Computed values

## Hf1 S2 (R-3m), at 1.5 GPa
PET-OMat-S+D3(BJ) (machine-learned potential) results
cell volume per atom: 21.2 Å3/atom

## Co1 Re2 Sn3 (Cmmm)
DFT-r2SCAN results
cell volume per atom: 19.2 Å3/atom

## w-BN, +2.4% uniaxial strain along [1-100]
PET-OMat-S (machine-learned potential) results
cell volume per atom: 6.1 Å3/atom
observed: unstrained BN (F-43m): volume 5.91 Å³/atom (diffraction)

## K1 Li1 Te1 (Pnma)
DFT-PBEsol results
cell volume per atom: 28.1 Å3/atom
observed: K1 Li1 Te1 (P4/nmm): volume 30.12 Å³/atom (diffraction)

## ZrPd2Au (I4/mmm)
DFT-PBEsol results
cell volume per atom: 16.3 Å3/atom

## Ag2 F1 Li1 O4 S1 (P-42m)
DFT-HSE06 results
cell volume per atom: 13.2 Å3/atom

## C1 Na1 P1 (Cc)
DFT (LDA) results
cell volume per atom: 19.6 Å3/atom

## Cu1 In1 Mg1 (F-43m)
DFT-PBEsol results
cell volume per atom: 19.7 Å3/atom

## NiMoO3 (R-3)
DFT-HSE06 results
cell volume per atom: 10.2 Å3/atom

## Cu1 Ta1 Ti1 (P4/nmm), at 6 GPa
r²SCAN+SOC results
cell volume per atom: 14.9 Å3/atom

## S3 Zr1 (P2$_1$/m), -2% uniaxial strain along [100]
HSE06+D3 results
cell volume per atom: 20.8 Å3/atom

## CdHg4S4Se (R3m)
Stillinger-Weber (force field) results
cell volume per atom: 25.6 Å3/atom

## HfSn2S6 (R-3), at 1.5 GPa
HSE06+D3(BJ) results
cell volume per atom: 21.1 Å3/atom

## Cu2 Mg1 Rh1 (P4/mmm)
DFT-r2SCAN results
cell volume per atom: 13.2 Å3/atom

## C1 Nb1 Ti1 (I4$_1$md)
DFT-PBEsol results
cell volume per atom: 13.3 Å3/atom

## Mg1 Se2 Sn1 (P6$_3$mc), +1.6% uniaxial strain along [1-100]
DFT (LDA) results
cell volume per atom: 26.9 Å3/atom

## Cd1 Hg1 Mg2 Te4 (I-4)
BEEF-vdW results
cell volume per atom: 36.3 Å3/atom

## Si5 Sn1 (I-4m2), at 4.5 GPa
PET-OMAD-S (machine-learned potential) results
cell volume per atom: 21.0 Å3/atom

## ZrAu3 (I4/mmm)
DFT-PBEsol results
cell volume per atom: 17.9 Å3/atom

## Cl1 Ga1 S1 (P2$_1$/m)
optPBE-vdW results
cell volume per atom: 25.4 Å3/atom

## Pb3 S3 Se2 Sn2 (R3m), at 2 GPa
MS0 results
cell volume per atom: 25.8 Å3/atom

## Ni4 Sb1 Sc1 (F-43m)
DFT-r2SCAN results
cell volume per atom: 13.4 Å3/atom

## Cs2AgAuTe2 (P-6m2), +1% uniaxial strain along [0001]
r²SCAN50 results
cell volume per atom: 36.8 Å3/atom

## ZnAg6Al (P-6m2)
DFT-r2SCAN results
cell volume per atom: 16.5 Å3/atom